{"formula": "TiNbCN", "sg": "P6̄m2", "xc": "DFT (PBEsol)", "density of states within about 0.4 eV of the Fermi energy [states/eV per atom]": 0.485, "VRH shear modulus G [GPa]": 86.65, "isotropic Young's modulus in the Voigt–Reuss–Hill (VRH) scheme [GPa]": 232.4, "elastic stiffness coefficient c11 [GPa]": 318.2, "elastic stiffness coefficient c12 [GPa]": 257.2, "elastic stiffness coefficient c13 [GPa]": 107.1, "experiment": "TiNbCN (alloy, Fm-3m): Young's modulus = 460 GPa (sound velocity)"}
{"formula": "rock-salt TiN", "sg": "Fm-3m", "xc": "DFT (LDA)", "density of states within about 0.2 eV of the Fermi energy [states/eV per atom]": 0.387, "mean carrier speed at the Fermi energy [10⁵ m/s]": 7.545}
{"formula": "GeSb2Se4", "sg": "R3m", "xc": "hybrid DFT (HSE06)", "remark": "doubtful: the step to a band edge, which was taken from another method's bands, may not hold here", "calculated bandgap [eV]": 0.33}
{"formula": "wurtzite SiGe", "sg": "P63mc", "xc": "DFT (PBE)", "enthalpy of formation [eV atom⁻¹]": 0.04}
{"formula": "Fe2Co3Ni3", "sg": "Pmmm", "xc": "DFT (PBEsol)", "density of states within about 0.4 eV of the Fermi energy [states/eV per atom]": 0.909, "spin polarisation near the Fermi level [%]": -52.29, "max. atomic spin moment ms [Bohr magnetons]": 2.707}
{"formula": "Hf₂ZrBC₂", "sg": "P3m1", "case": "zirconium-site tantalum (Ta_Zr), 1 in 4", "xc": "DFT (LDA)", "remark": "doubtful: it includes the strain energy of another functional's geometry", "substitutional energy [eV]": -0.24}
{"formula": "zinc-blende gadolinium monoxide", "xc": "DFT (PBE)", "remark": "not the ground state", "enthalpy of formation [eV atom⁻¹]": -2.70}
{"formula": "CuO (cupric oxide)", "sg": "P4₂/mmc", "case": "(101)-oriented surface, 10.1 Å film", "xc": "DFT (PBE)", "work function Φ [eV]": 5.55, "experiment": "CuO (C2/c): work function = 5.34 eV (photoelectric threshold of semiconductor, surface possibly not fully clean)"}
{"formula": "MgO", "sg": "Fm-3m", "xc": "DFT (r2SCAN)", "calculated bandgap [eV]": 5.73, "experiment": "band gap = 7.8 eV (rock-salt, approximate)"}
{"formula": "LaRu₂P₂", "sg": "I4/mmm", "xc": "PET-OMat-S (machine-learned potential)", "volume [Å^3/atom]": 17.8}
{"formula": "CsHF₂ (cesium bifluoride)", "case": "(100)-oriented film, about 9 Å thick (on the ordered crystal's own axes), with Br for the outermost F", "xc": "hybrid DFT (HSE06)", "calculated Eg (direct) [eV]": 5.289}
{"formula": "SnMgO₂", "sg": "Aem2", "case": "nanosheet, 1 layer", "xc": "rVV10", "IP [eV]": 5.26}
{"formula": "Si₃N₄ (silicon nitride)", "case": "(0001)-oriented film, about 7 Å thick, with P for the outermost N", "xc": "PBE+D3(BJ)", "IP [eV]": 5.78}
{"formula": "(111)-oriented Cu3Au-type ZrIr₃ surface", "case": "6.9 Å film", "xc": "DFT (r2SCAN)", "work function Φ [eV]": 4.83}
{"formula": "Zr₃CN", "sg": "R3̄", "case": "neutral carbon on the nitrogen site (C_N), 30-atom cell", "xc": "r2SCAN+D3(BJ)-ATM", "density of states within about 0.4 eV of the Fermi energy [states/eV per atom]": 0.584}
{"formula": "Ir₃Ru", "sg": "Imm2", "xc": "DFT (PBE)", "remark": "doubtful: it includes the strain energy of another functional's geometry", "mixing energy relative to Ru and Ir in the P63/mmc structure [meV per atom]": -54.69}